Calculated properties

[RPBE] SSn₂Te [P4/mmm, tetragonal], at p = 2 GPa (remark: without LO-TO splitting): maximum zone-center phonon frequency (no LO-TO splitting) = 104 cm⁻¹
[MACE-MPA-0 (machine-learned potential)] hexagonal close-packed molybdenum (remark: without LO-TO splitting): maximum zone-center phonon frequency (no LO-TO splitting) = 218 cm⁻¹
[DFT-PBE] CGeSZn [Pmm2, orthorhombic] (remark: without LO-TO splitting): maximum zone-center phonon frequency (no LO-TO splitting) = 662 cm⁻¹
[MACE-MPA-0 (machine-learned potential)] NbO₄Sn [P2/c, monoclinic] (remark: without LO-TO splitting): maximum zone-center phonon frequency (no LO-TO splitting) = 655 cm⁻¹
[DFT-PBE] zinc-blende GeSi [F4̄3m, cubic] (remark: without LO-TO splitting): maximum zone-center phonon frequency (no LO-TO splitting) = 399 cm⁻¹; vs measured: Si0.5Ge0.5 (diamond-type random alloy, Fd-3m): highest zone-centre phonon 490 cm⁻¹ (film, 300 K, Raman scattering)
[MACE-MPA-0 (machine-learned potential)] CuO₈SbSe₂ [Pm, monoclinic] (remark: without LO-TO splitting): maximum zone-center phonon frequency (no LO-TO splitting) = 779 cm⁻¹
[DFT-PBEsol] α-diplatinum silicide, biaxially strained by +2.4% in the (110) plane (remark: without LO-TO splitting): maximum zone-center phonon frequency (no LO-TO splitting) = 326 cm⁻¹
[SevenNet-0+D3(BJ) (machine-learned potential)] KCdSb [P4/nmm], +1.5% uniaxial strain along [110] (remark: without LO-TO splitting): maximum zone-center phonon frequency (no LO-TO splitting) = 130 cm⁻¹
[rigid-ion Morse (force field)] O₆Sc₂SrTi [R32, rhombohedral] (remark: without LO-TO splitting): maximum zone-center phonon frequency (no LO-TO splitting) = 839 cm⁻¹
[PET-OMat-S (machine-learned potential)] delafossite silver aluminate [R3̄m, rhombohedral], -3.6% axial strain along [0001] at fixed cross-section (remark: without LO-TO splitting): maximum zone-center phonon frequency (no LO-TO splitting) = 730 cm⁻¹; vs measured: unstrained AgAlO2 (3-layer polytype, R-3m): highest zone-centre phonon 711 cm⁻¹ (powder, Raman)
[PET-OMat-S (machine-learned potential)] Pb5GeSi2 [Cm] (remark: without LO-TO splitting): maximum zone-center phonon frequency (no LO-TO splitting) = 266 cm⁻¹
[PBE+D3(BJ)] ReMoS4 [P-6m2] (remark: without LO-TO splitting): maximum zone-center phonon frequency (no LO-TO splitting) = 453 cm⁻¹